Al (Fm-3m) / PET-OMAD-S (machine-learned potential) / shear modulus (Hill average) 37.25 GPa / Young's modulus (Hill average) 96.99 GPa / elastic constant C11 122.0 GPa / elastic constant C12 61.32 GPa / elastic constant C44 42.71 GPa / highest zone-centre vibration of the computed cell 310.8 cm⁻¹; vs experiment: shear modulus 25 GPa, Young's modulus 70 GPa (thin rod), C11 106.8 GPa (single crystal, 300 K), C12 61.3 GPa (cubic, single crystal, 298 K), C44 28.3 GPa (at room temperature, on a single crystal)
ScCuO$_2$ (R-3m) / PW91 / computed band gap 0.8 eV; vs experiment: ScCuO2 (3-layer polytype, R-3m): optical gap 3.88 eV (powder, UV-vis absorption spectra)
graphite (C) (P63/mmc) / rev-vdW-DF2 / elastic constant C44 5.23 GPa / Poisson's ratio (Hill average) 0.207; vs experiment: C44 4 GPa (graphite, velocity of sound), Poisson's ratio 0.31 (graphite, polycrystal, 298 K, isotropic graphite, extrapolated to zero porosity)
GaScN$_2$ (R-3m), +2% biaxial strain in the (0001) plane / DFT (PBEsol) / volume 11 Å³/atom
CuAu-ordered GaInSb$_2$ (P-4m2) / DFT (PBEsol) / transverse speed of sound in a polycrystal 2.074 km/s / elastic Debye temperature 217.7 K
Mg$_3$BPb (Pm-3m) / r2SCAN meta-GGA / volume 20 Å³/atom
InGaN$_2$ (R-3m) / DFT (PBEsol) / bulk modulus 199 GPa
akimotoite (MgSiO$_3$), at 9 GPa / DFT (PBEsol) / shear modulus (Hill average) 140.1 GPa / Young's modulus (Hill average) 352.3 GPa / elastic constant C11 489.1 GPa / elastic constant C12 176.5 GPa / elastic constant C13 115.9 GPa; vs experiment: MgSiO3 (ilmenite, R-3) at ambient pressure: shear modulus 132 GPa (298 K, Voigt-Reuss-Hill average), C11 472 GPa (single crystal), C12 168 GPa (single crystal), C13 70 GPa (single crystal); MgSiO3 (phase not stated) at ambient pressure: Young's modulus 90 GPa (ceramic)
InCu2Sb (P-6m2) / vdW-DF-cx / volume 19 Å³/atom
ZnCa$_2$N$_2$ (I4/mmm) / DFT (PBE) / lowest optical phonon at the zone centre (negative if imaginary) 156.4 cm⁻¹
marcasite-type OsAs$_2$ / rSCAN / hole mass (harmonic mean over directions) 1.060 m_e
3C-SiC (F-43m), at 4 GPa / DFT (PBEsol) / bulk modulus 237 GPa; vs experiment: SiC (zinc blende (3C, beta), F-43m) at ambient pressure: bulk modulus 225 GPa (quoted earlier experiment)
Al3PAs2 (I-4m2) / DFT (PBEsol) (remark: without LO-TO splitting) / top optical phonon 423 cm-1
ZrO$_2$ (P4$_2$/nmc), +2% uniaxial strain along [110] / DFT (PBE) / volume 12 Å³/atom; vs experiment: unstrained ZrO2 (P42/nmc): volume 11.16 Å³/atom (diffraction)
HfSiC$_2$ (R3m), +1.2% biaxial strain in the (0001) plane / DFT (PBEsol) / lowest optical phonon at the zone centre (negative if imaginary) 130.9 cm⁻¹
Zr$_2$HfN$_3$ (I4/mmm) / r2SCAN meta-GGA / volume 12 Å³/atom